DFT results

formula; space group; case; method; result; expt.
As4Ga3In3Sb2; Cm; -; PET-OMat-S (machine-learned potential); ΔHf -0.20 eV atom⁻¹; -
CuSe2; Pnnm; (010) surface, 15.3 Å film; DFT-PBEsol; surface energy γ 0.27 J/m2; -
CNTiZr; P4mm; Cl atom occupying a C lattice site (next to 5 Ti and 1 Zr), 1 out of 8; DFT (r2SCAN); DOS near EF (about ±0.4 eV) 0.323 states/eV per atom; -
Al2PSb; R3m; -; DFT-PBEsol; theoretical band gap 0.36 eV; -
Co4HfSi4Zr(010); C2/m; 5.6 Å thick film; DFT-PBE; "avg. NN distance rNN 2.335 angstrom; extent of the slab's atomic coordinates along the surface normal 4.054 angstrom; shortest interatomic distance 2.181 angstrom"; -
Si; I41/amd; As substituting for Si, under -0.8% of biaxial strain in the (001) plane, 1 in 32; DFT (LDA); "theoretical largest energy gap near the Fermi level 0.426 eV; theoretical energy gap between occupied and unoccupied states 0.000 eV"; undoped Si (Fd-3m): band gap = 1.09 eV (300 K, thermal gap)
O6Sn2TiZr; P4mm; -; DFT-PBEsol; V/N 13.5 Å3/atom; -
HfN3Zr2(10-10); P-3m1; 11.2 Å thick film; PET-OMAD-S (machine-learned potential); surface energy γ 2.77 J/m2; -
Ca2N; R-3m; (11-20) surface, 7.1 Å film; DFT (r2SCAN); electron affinity χ 2.07 eV; -
CNNbV(11-20); P3m1; 8.7 Å thick film; DFT-PBE; surface energy γ 2.51 J/m2; -
delafossite CuO2Sc; R-3m; neutral Sc vacancy, 28 atoms per supercell; DFT-PBEsol; "theoretical largest energy gap near the Fermi level 2.580 eV; theoretical energy gap between occupied and unoccupied states 0.000 eV"; undoped CuO2Sc (3-layer polytype, R-3m): optical gap = 3.88 eV (powder, UV-vis absorption spectra)
N2RuZr(11-20); R-3m; 9.9 Å thick film; DFT-PBE; electron work function 4.03 eV; -
AlAs3Ga2; P1; neutral Al vacancy (site 1 of 2), 24-site supercell, all Δμ = 0 relative to the elemental phases; MACE-MPA-0 (machine-learned potential); defect formation enthalpy ΔHf 2.96 eV; -
Ge3Mg2O8; C2/m; -; MACE-MPA-0+D3(BJ) (machine-learned potential); bulk elastic modulus 142 GPa; -
CoCuNi(11-20); P3m1; 3.7 Å thick film; RPBE; "DOS near EF (about ±0.2 eV) 1.234 states/eV per atom; degree of spin polarisation around EF -73.22 %; largest atomic spin magnetic moment 1.935 Bohr magnetons"; -
GeSi2Sn; Cm; -; PET-OMAD-S (machine-learned potential); V/N 23.9 Å3/atom; -